{"compound": "SrAl2O4", "space_group": "P6322", "method": "MS2", "formation energy [eV per atom]": -3.2, "lab value": "SrAl2O4 (P21): formation enthalpy -2325 kJ/mol (298 K, Barin's thermochemical tables)"}